Computed values

Calculations on KSbTe (No. 129) with r²SCAN+rVV10 yield a V/N of 36 Å³ per atom. Calculations on SrYbNi2N2 (No. 115) with r²SCAN yield a V/N of 15 Å³ per atom. Calculations on NaLi5Sn4 (R3m) with r²SCAN, from the optical spectrum yield an intraband plasma energy ħω_p of 2.75 eV. Calculations on NaTlB2S6 (No. 2) with r²SCAN+rVV10 yield a V/N of 21 Å³ per atom. Calculations on SrCaPb4Sn2 (No. 123) with r²SCAN yield an energy width of the hyperbolic regime of 0.00 eV, a chroma C* of 2, a CIELAB lightness of 93, an a* of 0.00, a CIE b* of 2 and a lowest plasma energy ħω_p over all polarisations of 4.30 eV. Calculations on Cd2SbI (I-42d) with r²SCAN+rVV10, averaged at 300 K yield a mean hole effective mass mh* of 0.81 m_0. With r²SCAN, from the optical spectrum, we obtain for CaPtSn (No. 216) an intraband plasma energy ħω_p of 5.18 eV. Calculations on LiPdAl2 (No. 225) with r²SCAN yield a theoretical density of 4.99 g/cc, a decomposition energy (negative if stable) of -24 meV atom⁻¹, an energy of cohesion of 3.87 eV/atom and a total density of states (TDOS) at EF of 0.22 per eV per atom. Calculations on NaVO2(OH)2 (Fdd2) with r²SCAN, static, by perturbation theory yield a static Kurtz–Perry effective NLO coefficient dKP of 2.38 pm/V and a maximum static SHG coefficient for parallel polarizations of 4.16 pm/V. Calculations on LaCo2Al9 (No. 191) with r²SCAN yield a formation enthalpy of -0.4 eV/atom. Calculations on GaO (No. 58) with r²SCAN+rVV10 with independent particles and HSE06's gap yield an ε∞ (IPA) of 3.92, an Abbe number of 15.3, a difference in optical absorption threshold between polarizations of 2.04 eV, a maximum theoretical power conversion efficiency (PCE) of a solar absorber layer 500 nm thick of 5.0 % and an absorption coefficient at 589 nm of 0.00 per μm. Calculations on LuHgSeI (No. 63) with r²SCAN+D4 (remark: or more) yield a heaviest principal electron mass of 50 m_0 and an effective hole mass mh* along the direction of largest mass of 50 m_0. Calculations on ScTeCl (No. 63) with r²SCAN, averaged at 300 K yield a mean hole effective mass mh* of 0.36 m_0. Calculations on KScSe2 (No. 166) with r²SCAN yield a total (electronic + ionic) dielectric constant of 14. With r²SCAN, we obtain for Li2CN2 (No. 139) a V/N of 12 Å³ per atom. As measured, it has a volume of 11.78 Å³/atom (diffraction). Calculations on full-Heusler LiPd2Si with r²SCAN, from the Fermi surface yield a directionally averaged Drude plasma energy of 7.73 eV. Calculations on ZrSn2O6 (No. 58) (temperature: 300, grain: 20) with Boltzmann equation in PET-MAD, on a structure that the potential relaxed and DFT didn't yield a ratio of coherences' conductivity κC to total lattice thermal conductivity at room temperature (Boltzmann equation, machine-learned force field) of 3 %, a 4ph share of the total scattering rate of heat-carrying phonons at room temperature (phonon BTE with an ML potential) of 4 %, a cutoff MFP giving half of the total lattice thermal conductivity at room temperature by the BTE with a machine-learned force field of 64.2 nm and a mean LTC in 20 nm grains at room temperature from Boltzmann transport calculations using a machine-learned force field of 8.54 W/(m K). With r²SCAN+rVV10, we obtain for LuCuCd2Se4 (No. 160) a formation enthalpy of -1.0 eV/atom. Calculations on KOCN (No. 62) with r²SCAN yield a magnetization M of 0.0 μ_B/atom. With r²SCAN, we obtain for CaCu2Ge2 (No. 139) a bulk resistivity at room temperature of 10 micro-ohm cm. With r²SCAN+rVV10, we obtain for AcTeBr (P4/nmm) a calculated Eg^dir of 1.13 eV. With HSE06, we obtain for rock salt YN a formation enthalpy of -1.8 eV/atom. Measurements on it find a formation enthalpy of -71.5 kcal/mol, or -1.55 eV/atom (fcc, 298 K). Calculations on wurtzite ZnTe (No. 186) with r²SCAN with spin-orbit coupling yield a r²SCAN valence-band split-off gap Δso of 0.885 eV, a r2SCAN spin splitting at the valence band maximum of 0.000 meV, a r2SCAN Rashba coefficient αR at the valence band maximum of 0.00 eV Å, a CB-edge spin splitting Δc from r2SCAN of 6 meV and an αR (CBM, r2SCAN) of 0.39 eV Å. Calculations on Rb3LuF6 (I4/mmm) with r²SCAN+rVV10 yield a magnetization M of 0.0 μ_B/atom.